Task: estimate the DFT-PBE result for D019 WIr3.
Answer: ΔEf -0.35 eV/atom

Task: estimate the DFT-r2SCAN result for tetragonal Pt2Si.
Answer: net magnetization 0.00 μB/atom

Q: What does DFT-HSE06 give for Li2PbO3 [C2/c]?
A: The clamped-ion dielectric permittivity ε(∞) is 4.36, the lowest optical phonon frequency ω_opt(Γ) is 70 1/cm and the wavenumber of the highest vibrational mode at the Brillouin zone center with TO–LO splitting is 710 1/cm.

Q: What does DFT-r2SCAN give for a (210)-oriented surface of ErPtSi [Pnma]?
A: The γ_surf is 1.56 J m⁻².

Task: estimate the DFT-r2SCAN result for LiZnP [P4/nmm].
Answer: net magnetization 0.00 μB/atom

Task: estimate the DFT-HSE06 result for NaLiCdSe2 [P3m1].
Answer: calculated smallest direct band-gap energy Eg,dir 2.06 eV

Task: estimate the DFT-r2SCAN result for marcasite-type OsP2.
Answer: net magnetization 0.00 μB/atom

Q: What does PBEsol, harmonic give for NbRuSb [F-43m] (element: Sb)?
A: The lowest zone-centre optic phonon wavenumber calculated with PBEsol (negative when imaginary) is 189 1/cm, the ω_max(Γ) (PBEsol, no NAC) is 233 1/cm, the lowest cell-doubling zone-boundary phonon frequency from PBEsol (imaginary frequencies given as negative) is 106 1/cm, the PBEsol frequency of the most unstable phonon mode (negative, or 0 if no mode is unstable) is 0 1/cm, the maximum phonon frequency (PBEsol) is 294 1/cm and the average phonon frequency (PBEsol) is 182 1/cm.

Q: What does Boltzmann equation in r2SCAN+rVV10 give for K4BeBi2 [R-3m] (temperature: 300)?
A: The direction-averaged lattice thermal conductivity κL at 300 K from dispersion-corrected r2SCAN is 0.93 W/(m·K).

Experiment gives ZnTe (F-43m) a static permittivity of 10.1.
Task: estimate the r2SCAN+rVV10 result for cubic ZnTe.
Answer: εs 10.3

Q: What does DFT-HSE06 give for Cs3CoF6 [Fm-3m]?
A: The calculated electronic band gap is 5.49 eV.

Task: estimate the DFT-r2SCAN result for Ca2BiH2 [I4/mmm].
Answer: net magnetization 0.00 μB/atom

Q: What does DFT-HSE06 give for Li2SiF6 [P321]?
A: The calculated electronic band gap is 11.15 eV.

Task: estimate the r2SCAN+rVV10 result for Cs2KYI6 [Fm-3m].
Answer: V/N 49.0 Å3/atom

Task: estimate the DFT-r2SCAN result for K3GaF6 [Fm-3m].
Answer: net magnetization 0.00 μB/atom

Task: estimate the DFT-HSE06 result for KTlO2 [R-3m].
Answer: V/N 15.6 Å3/atom